First-principles data

Q: What does r2SCAN+rVV10 give for Sc₇As₃S₆ [P3̄1m]?
A: The atomic volume is 20.9 Å3/atom.

Q: What does r2SCAN give for BaTi3Ga5 [Cm]?
A: The atomic volume is 20.2 Å3/atom.

Task: estimate the r2SCAN+U+rVV10 result for Mn(NH2)2 [P42/nmc].
Answer: atomic volume 8.8 Å3/atom
When Mn(NH2)2 (I41/acd) is measured, the volume is 9.42 Å³/atom (diffraction).

Q: What does r2SCAN+rVV10 give for ScSiBi₄ [Cmcm]?
A: The atomic volume is 29.7 Å3/atom.

Q: What does r2SCAN give for CaAl₄As₄S [R3̄m]?
A: The atomic volume is 21.4 Å3/atom.

Q: What does r2SCAN give for YNbF6 [P-1]?
A: The atomic volume is 14.8 Å3/atom.

Task: estimate the r2SCAN result for Cu₃Si₃B₂ [P1].
Answer: atomic volume 12.8 Å3/atom

Task: estimate the r2SCAN result for the iridium silicide Ir₄Si₃ [R3̄m].
Answer: atomic volume 14.2 Å3/atom